Simulation summary

Crystal; Space group; Case; experimental value; Method; Remark; Result
wurtzite aluminum antimonide; -; (0001) plane strained biaxially by +1.5%; unstrained AlSb (cubic, F-43m): electronic permittivity = 10.24; DFT-LDA; doubtful; one-third of the trace of the high-frequency dielectric tensor 11.80
Cd3Zn5S8; P3m1; -; -; GGA-PBE; -; calculated smallest direct gap 1.341 eV
Ti-Ga-Pb compound Ti6GaPb; P-6m2, hexagonal; -; -; GGA-PBE; without LO-TO splitting; top zone-centre optical mode 267 cm^-1
ordered Ge0.9Si0.1; I-4m2, tetragonal; shear strain of +2.25% between the [100] and [001] directions; -; GGA-PBEsol; -; "average nearest-neighbour interatomic distance 2.431 angstrom; distance from germanium to the closest atom in its first coordination shell 2.405 angstrom; longest Ge bond length in the first coordination shell 2.467 angstrom"
cubic germanium telluride; Fm-3m, cubic; -; GeTe (amorphous): optical gap = 0.7 eV (amorphous); DFT-LDA; doubtful: the gap is so narrow that the bands may be crossed or inverted; calculated bandgap 0.13 eV
In2Al2BAs5; Cm; -2% biaxial strain in the (001) plane; -; PET-OMat-S+D3(BJ) (machine-learned potential); -; "E_strained − E_unstrained 6.522 meV per atom; average in-plane stress (σ_xx + σ_yy)/2 (tensile > 0) -2.347 GPa"
Co-Pd-Ni compound Co3Pd4Ni3; Cm, monoclinic; -; -; GGA-PBEsol; -; calculated bandgap 0.00 eV
Sn4Ni3Co3TeS3; Cm, monoclinic; -1.6% uniaxial deformation along [010]; -; PET-OMAD-S (machine-learned potential); -; "E_strained − E_unstrained 1.381 meV per atom; applied uniaxial stress (σ > 0 for tension) -1.770 GPa"
Al2GaBAs4; Cm, monoclinic; +1.6% uniaxial deformation along [100]; -; HSE06@PBE; -; calculated smallest direct gap 0.928 eV
B2 FeCo; -; -; a = 2.855 Å (CsCl type (B2)), density = 8.2 g/cm³ (wairauite); GGA-PBE; -; "a 2.841 angstrom; D_calc 8.308 g cm⁻³; average nearest-neighbour interatomic distance 2.461 angstrom; distance from cobalt to the closest atom in its first coordination shell 2.461 angstrom; longest Co bond length in the first coordination shell 2.461 angstrom"
europium palladium germanide Eu2Pd2Ge; Fdd2, orthorhombic; -; -; PBE+U; -; formation energy -0.73 eV/atom
manganese nickel antimonide MnNi2Sb; P63/mmc, hexagonal; -; -; SevenNet-0 (machine-learned potential); -; lowest ω_opt(Γ) (< 0 if imaginary) 28.50 cm^-1
ordered Mg0.25Cd0.75O; P3m1, trigonal; -0.5% uniaxial deformation along [0001]; -; GGA-PBE; -; calculated smallest direct gap 0.192 eV
sodium silver chloride NaAgCl2; P3m1, trigonal; -; -; GGA-PBE; without LO-TO splitting; top zone-centre optical mode 212 cm^-1
Hf-Au-Cu compound Hf4AuCu; C2/m, monoclinic; -3% biaxial strain in (001), no Poisson relaxation; -; GGA-PBE; -; "average nearest-neighbour interatomic distance 2.829 angstrom; distance from copper to the closest atom in its first coordination shell 2.795 angstrom; longest Cu bond length in the first coordination shell 3.210 angstrom"
Sn2Cs2Cl3Br3; Pmm2, orthorhombic; -; -; PET-MAD-S 1.6+D3(BJ) (machine-learned potential); without LO-TO splitting; top zone-centre optical mode 212 cm^-1
Zn-Al compound ZnAl7; P4/mmm, tetragonal; -; -; r2SCAN meta-GGA; without LO-TO splitting; top zone-centre optical mode 342 cm^-1
beta-copper(I) iodide; P63mc, hexagonal; -; -; GFN1-xTB (tight binding); -; relative energy vs. the sphalerite-type polymorph 5.91 meV per atom
Pt3PdSi2; Amm2; -; -; r2SCAN meta-GGA; -; density of electronic states g(E) within roughly 0.4 eV on either side of the Fermi level 0.178 states/eV per atom
AlNbO4 (aluminum niobate); Cmmm, orthorhombic; +2% biaxial strain in (001), no Poisson relaxation; -; rSCAN; -; harmonic average of the effective mass of holes over crystal directions 1.794 m₀
demicheleite-(Br) (bismuth sulfobromide); Pnma, orthorhombic; +3.6% uniaxial deformation along [010]; "BiSBr (Pnma): a = 8.02, b = 4.01, c = 9.7 Å (diffraction, on the paper's own axes); unstrained BiSBr (Pnma): density = 6.83 g/cm³ (298 K, X-ray)"; r²SCAN+D3(BJ); -; "a 8.211 angstrom; cell parameter along the b axis 4.206 angstrom; lattice parameter c 9.617 angstrom; D_calc 6.419 g cm⁻³; average nearest-neighbour interatomic distance 2.741 angstrom; distance from sulfur to the closest atom in its first coordination shell 2.594 angstrom"
ordered MgSe0.25Te0.75; P3m1, trigonal; (0001) plane strained biaxially by -1.5%; -; PET-MAD-S 1.6 (machine-learned potential); -; "E_strained − E_unstrained 2.949 meV per atom; average in-plane stress (σ_xx + σ_yy)/2 (tensile > 0) -1.026 GPa"
Fe-Co-Ni compound FeCo2Ni; P4/mmm, tetragonal; +1% uniaxial deformation along [100]; -; PET-OMat-S (machine-learned potential); -; "E_strained − E_unstrained 0.421 meV per atom; applied uniaxial stress (σ > 0 for tension) 1.223 GPa"
fcc platinum; -; -; C11 = 347 GPa (fcc), C12 = 251 GPa (fcc), C44 = 76.5 GPa (single crystal, 300 K); GFN1-xTB (tight binding); -; "second-order elastic constant C11 196.4 GPa; second-order elastic constant C12 191.8 GPa; second-order elastic constant C44 -23.25 GPa"